First-principles data

TlNaI2 (R3m, #160); DFT-r2SCAN (remark: without LO-TO splitting); ω_max(Γ): 123 1/cm
InBiO3 (R-3); DFT-r2SCAN (remark: without LO-TO splitting); ω_max(Γ): 549 1/cm
AgPd2V (P4/mmm, #123); DFT-r2SCAN (remark: without LO-TO splitting); ω_max(Γ): 272 1/cm
Cd2In3GaO8 (R-3m); DFT-PBEsol (remark: without LO-TO splitting); ω_max(Γ): 603 1/cm
TiNi5 (Cmmm); DFT-PBEsol (remark: without LO-TO splitting); ω_max(Γ): 282 1/cm
SiN2 (Pa-3, #205), under uniaxial strain of +1% in the [110] direction; DFT-r2SCAN (remark: without LO-TO splitting); ω_max(Γ): 1016 1/cm
Al4InN5 (Imm2, #44), biaxially strained by -1% in the (001) plane; DFT-r2SCAN (remark: without LO-TO splitting); ω_max(Γ): 801 1/cm
FeIrCu2 (P4mm); DFT-r2SCAN (remark: not the ground state; without LO-TO splitting); ω_max(Γ): 261 1/cm
2H-CrS2, +5.4% shear deformation between [11-20] and [0001]; DFT (LDA) (remark: without LO-TO splitting); ω_max(Γ): 532 1/cm
In3Ga2P3Bi2 (R3m, #160), lattice fixed to that of In3Ga2P3Sb2; DFT-PBEsol (remark: without LO-TO splitting); ω_max(Γ): 346 1/cm
Sc2C (P-3m1), -1% biaxial strain in the (0001) plane; WC (remark: without LO-TO splitting); ω_max(Γ): 488 1/cm
Sr4PBiO (I4mm, #107); DFT-r2SCAN (remark: without LO-TO splitting); ω_max(Γ): 320 1/cm
SnAgCu (R-3m, #166); DFT-PBEsol (remark: without LO-TO splitting); ω_max(Γ): 202 1/cm
InPd3Ca2 (R-3m, #166); HSEsol (remark: without LO-TO splitting); ω_max(Γ): 245 1/cm
BeGeAs2 (I-42d, #122); DFT-PBEsol (remark: without LO-TO splitting); ω_max(Γ): 550 1/cm
InCoSi (P21/m, #11), biaxially strained by +1% in the (010) plane; DFT-HSE06 (remark: without LO-TO splitting); ω_max(Γ): 404 1/cm
ZnHg3Se4 (R3m, #160), biaxially strained by +2% in the (11-20) plane; Stillinger-Weber (force field) (remark: without LO-TO splitting); ω_max(Γ): 304 1/cm
Ga4AlAs3Sb2 (R3m), -1.2% biaxial strain in the (10-10) plane; PET-OMAD-S+D3(BJ) (machine-learned potential) (remark: without LO-TO splitting); ω_max(Γ): 373 1/cm
2H-MoTe2 (P63/mmc), -1% biaxial strain in the (0001) plane; r²SCAN+rVV10 (remark: without LO-TO splitting); ω_max(Γ): 294 1/cm [experiment: unstrained MoTe2 (P63/mmc): highest zone-centre phonon 290 cm⁻¹ (micro-Raman)]
Cd2CuTi2Zr (I4/mmm, #139), lattice fixed to that of ZrTi2CuIn2; DFT-PBEsol (remark: without LO-TO splitting); ω_max(Γ): 231 1/cm
SnHf2SiO8 (P2/m); DFT-PBEsol (remark: without LO-TO splitting); ω_max(Γ): 860 1/cm
orthorhombic Sb2Se3; r²SCAN+rVV10 (remark: without LO-TO splitting); ω_max(Γ): 230 1/cm [experiment: highest zone-centre phonon 213.3 cm⁻¹ (orthorhombic Pbnm, single crystal, Raman spectroscopy)]
CrB-type NbB (Cmcm, #63), biaxially strained by +1.6% in the (001) plane; DFT-PBEsol (remark: without LO-TO splitting); ω_max(Γ): 643 1/cm
La3NiO (Pm-3m, #221); SevenNet-l3i5 (machine-learned potential) (remark: without LO-TO splitting); ω_max(Γ): 266 1/cm